W₂B (I4/mcm) was studied in r²SCAN, where its volume equals 12.3 Å^3/atom. Measurements on W2B (I4/mcm) find a volume of 12.26 Å³/atom (diffraction). A neutral Ge vacancy (next to 4 Si) in SnGeSi (P3m1) (24-atom cell, from the pure elements) was studied in GGA-PBEsol, where its energy of formation equals 1.75 eV. Within DFT-LDA, the neutral point defect Vac_In in InAl₃O₆ (R3) (40-atom cell, from the pure elements) (remark: doubtful: it includes the strain energy of another functional's geometry) is found to have an energy of formation of 8.23 eV. H₂NiO₂ (P3̄m1) (under +0.75% of biaxial strain in the (0001) plane) was studied in PBEsol+U, where its max. atomic spin moment m_s equals 1.721 μ_B. Measurements on unstrained H2NiO2 (beta, brucite type, P-3m1) find an ordered moment of 2 μB (powder, for Ni, neutron diffraction). Within PBE+D3(BJ), a sheet of Bi₄SSe₅ (Pm) (2 layers) is found to have an average nearest-neighbor distance of 2.861 Å, a thickness d from the bottommost to the topmost atom of 16.56 Å and an average interlayer spacing of 9.497 Å. The (100) surface of In₂AlSb₃ (I4̄m2) (4.6 Å film) was studied in PBEsol+D3(BJ), where its ionization energy equals 4.71 eV. Sb substituting for Ge (next to 3 Ge and 1 Si) in Ge2Si3 (C2/m) (1 in 12) was studied in r²SCAN, where its substitution energy equals 1.21 eV. Within PET-OMat-S (machine-learned potential), the (112̄0) surface of SrPtAs (P6₃/mmc) (6.4 Å film) is found to have a surface energy of 0.81 J/m2. The (010) surface of TaW2Mo (Cmm2) (11.3 Å film) was studied in PET-OMAD-S (machine-learned potential), where its surface energy equals 3.15 J/m2. The (010) surface of In₂AlP₃ (Imm2) (18.2 Å film) was studied in r²SCAN+D3(BJ), where its calculated lowest direct band-gap energy E_dir equals 1.940 eV. The (112̄0) surface of CuAgBr₂ (R3m) (6.1 Å film) was studied in GGA-PBEsol, where its ionization energy equals 5.54 eV. Ba₂TiSnO₆ (Fm3̄m) was studied in GGA-PBEsol, where its maximum zone-centre vibrational frequency of the computational cell equals 740.8 1/cm.